DFT results

Q: What does r²SCAN give for MoN [P-6m2]?
A: The average volume per atom is 10 Å³/atom.
In the lab, MoN (P63mc) shows a volume of 10.01 Å³/atom (diffraction).

Task: estimate the r²SCAN+U result for RbInCrF4 [Cccm].
Answer: average volume per atom 21 Å³/atom

Task: estimate the r²SCAN result for BaAgP7 [P2_1].
Answer: average volume per atom 26 Å³/atom

Q: What does HSE give for LiBC2O6 [C2]?
A: The average volume per atom is 11 Å³/atom.